Calculations on In2SnCl2Br2 [C2/m] with r²SCAN+rVV10 yield an elastic Debye temperature of 114.2 K.
Calculations on As₂Se₃ [P3̄m1] (external pressure of 4 GPa) with PBEsol+D3 yield a volume of 22 Å³ per atom. In experiments on As2Se3 (P21/c) at ambient pressure, the volume is 25.93 Å³/atom (diffraction).
With LDA, we obtain for Hf2ZrTiO8 [Cmm2] a calculated band gap of 2.5 eV.
Calculations on the gallium aluminum phosphide Ga₂AlP₃ [I4̄m2] with GW (G0W0@r²SCAN) yield a calculated smallest direct gap of 2.608 eV.
Calculations on Ti [P6/mmm] (+1.2% uniaxial strain along [1-100]) with GFN1-xTB (tight binding) (remark: without LO-TO splitting) yield a highest zone-center phonon of 280 cm⁻¹.
With r²SCAN+SOC, we obtain for Ti4Nb4SeS3 [I4mm] (remark: doubtful: it includes the strain energy of another functional's geometry) a formation energy of -1.0 eV per atom.
With PBEsol, we obtain for VRh₂ intermetallic [Cmcm] a lowest optical phonon at the zone centre (negative if imaginary) of 91.92 cm⁻¹.
Calculations on zinc blende AlAs [F4̄3m] ([001]–[110] shear strain: +1.2%) with r²SCAN yield a mean distance to the nearest neighbour of 2.452 Å, a shortest distance from Al to its first shell of neighbours of 2.452 Å and a longest distance from Al to its first shell of neighbours of 2.464 Å.
With MS-PBEl, we obtain for CsBaSbBr6 [P312] a volume of 50 Å³ per atom.
With PET-OMAD-S (machine-learned potential), we obtain for ordered PtAs₀.₅P₁.₅ [P2₁] a bulk modulus of 165 GPa.
With PET-OMat-S (machine-learned potential), we obtain for Cr₂Ir intermetallic [Cmcm] ([100]–[010] shear strain: +1.12%) (remark: without LO-TO splitting) a highest zone-center phonon of 266 cm⁻¹.
Calculations on Ag2HgBr2I2 [P1] with WC yield a calculated smallest direct gap of 1.237 eV.
With LDA, we obtain for ordered Ba₀.₈₇₅Sr₀.₁₂₅Si₂ [Pm] (remark: doubtful: it includes the strain energy of another functional's geometry) an energy of mixing from BaSi2 and SrSi2 in the Pnma structure of -1.698 meV/atom.
With HSE06, we obtain for ordered Cd₀.₅Zn₀.₅Se₀.₇₅Te₀.₂₅ [Pm] a calculated smallest direct gap of 1.700 eV.
Calculations on α-N [Pa-3] (at 3 GPa) with rVV10 yield a volume of 15 Å³ per atom.
With OFR2, we obtain for Hg₂Zn₄Se₃Te₃ [P3m1] a volume of 27 Å³ per atom.
Calculations on Li₂PdIn intermetallic [F4̄3m] with PBEsol yield a density of states within about 0.2 eV of the Fermi level of 0.367 states/eV per atom, a mean Fermi velocity of 8.931 10⁵ m/s, a Drude plasma energy (mean over directions) of 7.233 eV and a resistivity times mean free path, ρλ (mean over directions) of 8.881 10⁻¹⁶ Ω m².
With r²SCAN, we obtain for Al2CO [I-42d] a lowest optical phonon at the zone centre (negative if imaginary) of 280.5 cm⁻¹, a mean lattice thermal conductivity at 300 K of 42.38 W/(m K), a lattice thermal conductivity across the c axis at 300 K of 40.05 W/(m K), a lattice thermal conductivity along the c axis at 300 K of 47.05 W/(m K) and a mean lattice thermal conductivity at 300 K with a single isotope of each element of 42.45 W/(m K).
Calculations on RbCdSbBr₅Cl [P1] with PBEsol yield a volume of 36 Å³ per atom.
With LDA, we obtain for ordered Cs₁.₅K₀.₅PtH₂ [P4̄m2] a volume of 26 Å³ per atom.
With MACE-MPA-0 (machine-learned potential), we obtain for ZnHg5S2Te4 [P3m1] (remark: without LO-TO splitting) a highest zone-center phonon of 244 cm⁻¹.
With WC, we obtain for the hafnium zirconium nitride Hf₂ZrN [Cmmm] (+2.4% [010] uniaxial strain, lateral dimensions fixed) a calculated band gap of 0.0 eV.
With PET-MAD-S 1.6 (machine-learned potential), we obtain for La4Y4BiSb3 [I4mm] a transverse speed of sound in a polycrystal of 2.022 km/s and an elastic Debye temperature of 212.5 K.
With evGW0@PBEsol, we obtain for ordered MgS₀.₅Se₀.₅ [I4̄2d] a calculated band gap of 4.6 eV.
With LDA, we obtain for VPd intermetallic [Pmma] a density of states within about 0.2 eV of the Fermi level of 1.224 states/eV per atom and a mean Fermi velocity of 2.737 10⁵ m/s.
With HSE06, we obtain for Ir₄Cu₃ intermetallic [R3] (external pressure of 10 GPa) a volume of 13 Å³ per atom.
With LDA, we obtain for SrZnNBr [R3̄m] a volume of 18 Å³ per atom.
Calculations on Ta₂Ti₅ intermetallic [I4/mmm] with r²SCAN yield a density of states within about 0.2 eV of the Fermi level of 1.891 states/eV per atom.
With HSE06, we obtain for the lead zinc telluride PbZnTe₂ [P3m1] a calculated smallest direct gap of 0.753 eV.
Calculations on Ca₂H₃Br [P3̄m1] with BLYP yield a lowest optical phonon at the zone centre (negative if imaginary) of 84.06 cm⁻¹.
With r²SCAN+rVV10, we obtain for InSBr [C2/m] a volume of 28 Å³ per atom.
With HSE06, we obtain for the potassium yttrium sulfide KYS₂ [P3̄m1] a formation energy of -2.0 eV per atom.